DFT results

[r2SCAN] SrRu2O6 (P-31m): lattice constant a = 5.266 Å, lattice constant c = 5.117 Å, density = 5.212 g/cm³, mean distance to the nearest neighbour = 1.999 Å, mean distance from Ru to its 6 nearest neighbours = 1.932 Å; vs measured: a = 5.206, c = 5.235 Å (295 K, powder diffraction)
[r2SCAN] SrPd4Al8 (C2/m, No. 12): lattice constant a = 10.42 Å, lattice constant b = 8.906 Å, lattice constant c = 5.409 Å
[r2SCAN] SrAl2Ge2O8 (P-3, No. 147): lattice constant a = 5.314 Å, lattice constant c = 7.766 Å
[PBEsol] Ag5Cu3 (Pmm2, No. 25): lattice constant a = 2.816 Å, lattice constant b = 5.691 Å, lattice constant c = 7.350 Å
[r2SCAN] Si3CGe2 (P3m1, No. 156), antimony atom occupying a germanium lattice site (Sb_Ge) (site 1 of 2), 1 in 8: lattice constant a = 3.698 Å, lattice constant c = 9.085 Å, mean distance from the doped site to its 4 nearest neighbours = 2.507 Å, change in volume per atom = 2.689 %
[r2SCAN] Ga7As5Sb2 (Imm2, No. 44), phosphorus atom occupying an antimony lattice site (P_Sb), 1 in 4: lattice constant a = 4.071 Å, lattice constant b = 28.48 Å, lattice constant c = 5.739 Å, mean distance from the doped site to its 4 nearest neighbours = 2.389 Å, change in volume per atom = -2.558 %
[r2SCAN] RuPtNi3Al3 (Amm2, No. 38): lattice constant a = 2.987 Å, lattice constant b = 8.064 Å, lattice constant c = 8.288 Å, density = 9.202 g/cm³, mean distance to the nearest neighbour = 2.475 Å, mean distance from Ru to its 14 nearest neighbours = 2.734 Å
[r2SCAN] Mg2Pt3Al (Cmmm, No. 65), cadmium atom occupying a magnesium lattice site (Cd_Mg) (site 3 of 3), 1 in 12: lattice constant a = 4.130 Å, lattice constant b = 12.40 Å, lattice constant c = 7.097 Å, mean distance from the doped site to its 12 nearest neighbours = 2.862 Å, change in volume per atom = 0.618 %
[r2SCAN] SrLaFeSnO6 (Pc), Al substituting for Sn, 1 in 4 (remark: not the ground state): lattice constant a = 5.606 Å, lattice constant b = 5.595 Å, lattice constant c = 9.676 Å, mean distance from the doped site to its 6 nearest neighbours = 1.944 Å, change in volume per atom = -3.225 %
[HSE06] InAl5P2Sb4 (Cm): lattice constant a = 18.50 Å, lattice constant b = 4.234 Å, lattice constant c = 8.505 Å, β of the conventional cell = 103.6 °
[r2SCAN] Y2PtAg (P4/mmm, No. 123), aluminum atom occupying a platinum lattice site (Al_Pt), 1 in 8: lattice constant a = 3.549 Å, lattice constant c = 7.181 Å, mean distance from the doped site to its 8 nearest neighbours = 3.106 Å, change in volume per atom = 0.727 %
[r2SCAN] alpha-Cr, antimony at a substitutional site (Sb_Cr), 1 in 32: lattice constant a = 2.851 Å, mean distance from the doped site to its 8 nearest neighbours = 2.578 Å, change in volume per atom = 2.315 %
[r2SCAN] ScGe2 (Cmcm, No. 63), gallium atom occupying a germanium lattice site (Ga_Ge) (next to 2 Ge and 6 Sc), 1 in 36: lattice constant a = 3.868 Å, lattice constant b = 15.05 Å, lattice constant c = 3.792 Å, mean distance from the doped site to its 8 nearest neighbours = 2.840 Å, change in volume per atom = 0.103 %
[r2SCAN] IrPtSi (F-43m), As substituting for Si, 1 in 8: lattice constant a = 5.654 Å, mean distance from the doped site to its 8 nearest neighbours = 2.478 Å, change in volume per atom = 0.905 %
[HSE06] GeSe2 (I-42d, No. 122), iodine atom occupying a selenium lattice site (I_Se), 1 in 32: lattice constant a = 6.054 Å, lattice constant c = 9.623 Å, mean distance from the doped site to its 2 nearest neighbours = 2.692 Å, change in volume per atom = 2.466 %
[HSE06+D3] ordered In0.5Ga0.5Te (P3m1, No. 156), thallium atom occupying an indium lattice site (Tl_In) (site 1 of 4), 8.33% Tl: lattice constant a = 4.189 Å, lattice constant c = 35.35 Å, mean distance from the doped site to its 4 nearest neighbours = 2.817 Å, change in volume per atom = -0.416 %
[r2SCAN] TaNi4Cu (F-43m, No. 216), palladium atom occupying a nickel lattice site (Pd_Ni), 1 in 16: lattice constant a = 6.598 Å, mean distance from the doped site to its 6 nearest neighbours = 2.407 Å, change in volume per atom = 2.062 %
[r2SCAN] K2MgSnTe4 (I-42m, No. 121), calcium atom occupying a potassium lattice site (Ca_K), 1 in 8: lattice constant a = 8.590 Å, lattice constant c = 7.351 Å, mean distance from the doped site to its 10 nearest neighbours = 3.587 Å, change in volume per atom = -2.921 %
[PBEsol] CaCdZn2 (P2_1/m, No. 11): lattice constant a = 4.658 Å, lattice constant b = 6.600 Å, lattice constant c = 5.779 Å, density = 5.790 g/cm³, mean distance to the nearest neighbour = 2.733 Å, mean distance from Cd to its 9 nearest neighbours = 2.927 Å
[PBEsol] Ca2PtPd3Ga4 (P-4m2, No. 115): lattice constant a = 4.090 Å, lattice constant c = 10.92 Å
[r2SCAN] CaVB4 (P6/mmm, No. 191), niobium atom occupying a vanadium lattice site (Nb_V), 1 in 4: lattice constant a = 3.063 Å, lattice constant c = 7.309 Å, mean distance from the doped site to its 12 nearest neighbours = 2.381 Å, change in volume per atom = 2.352 %
[r2SCAN] SrAu3Si2 (C2/m): lattice constant a = 16.03 Å, lattice constant b = 4.315 Å, lattice constant c = 7.622 Å, density = 10.09 g/cm³, mean distance to the nearest neighbour = 2.577 Å, β of the conventional cell = 113.5 °
[r2SCAN] WSi2C3 (P3m1, No. 156): lattice constant a = 3.096 Å, lattice constant c = 8.094 Å
[r2SCAN] NbWTi2C4 (C2/m, No. 12): lattice constant a = 5.348 Å, lattice constant b = 3.090 Å, lattice constant c = 10.29 Å, density = 8.334 g/cm³, mean distance to the nearest neighbour = 2.179 Å, mean distance from Nb to its 6 nearest neighbours = 2.217 Å